compound, space group, system, expt., theory, remark, result
Y3AlO6, Cmc2_1, -, -, G₀W₀@r²SCAN, -, one-shot GW band gap 6.74 eV
chalcopyrite ZnSiP2, -, (110) surface, -, "HSE06, as a correction to r²SCAN+rVV10", -, "IP_HSE06 5.89 eV; E_vac − E_CBM (HSE06, most stable face) 3.93 eV"
V2Mn4Al3, I4/mmm, -, -, r2SCAN, -, largest atomic magnetic moment 3.32 μ_B; magnetization 0.00 T; abs(P(EF)) 0.00 %; energy change from FM to the most stable non-FM ordering -61 meV per magnetic atom
shirokshinite (KNaMg2Si4O10F2), -, -, -, r2SCAN, -, G 29 GPa; Young's modulus of elasticity 76 GPa
rocksalt PbSe, -, -, "formation enthalpy -99.2 kJ/mol (give or take 0.031, by oxide-melt solution calorimetry)", r²SCAN+rVV10, -, E_f -0.7 eV atom⁻¹
cubic BSb, -, spin-unpolarized, -, r²SCAN+rVV10, -, theoretical direct band gap 2.90 eV
CsB3O5, P2_12_12_1, (100) surface, -, r2SCAN, perhaps lowered by a distortion, surface formation energy 0.5 J m⁻²
LiGaGe-type LiBeSb, P6_3mc, (10-11) surface, -, r²SCAN+rVV10, -, surface formation energy 0.8 J m⁻²
ZnHfO3, R-3c, -, -, "HSE06 (on a learned potential's structures, which DFT didn't relax again where its forces were small, with any size correction from that potential's own relaxations, and in HSE06's lattice)", -, copper interstitial migration energy along the most favorable pathway (HSE06) 0.225 eV
Pb2ZrTiO6, I4mm, -, -, HSE06 with spin-orbit coupling, -, "HSE06 lowest direct band gap minus fundamental band gap, both including spin–orbit coupling 0.47 eV"
Mo3S3I, R-3, -, -, r²SCAN+rVV10, -, theoretical density 6.04 g/cm³; energy relative to competing phases 14 meV atom⁻¹; E_coh 4.84 eV atom⁻¹; N(EF) 0.58 per eV per atom
Bi3AlTa12O36, Cm, -, -, HSEsol, -, theoretical SOC-corrected band gap 4.36 eV; theoretical density 8.39 g/cm³; energy relative to competing phases 73 meV atom⁻¹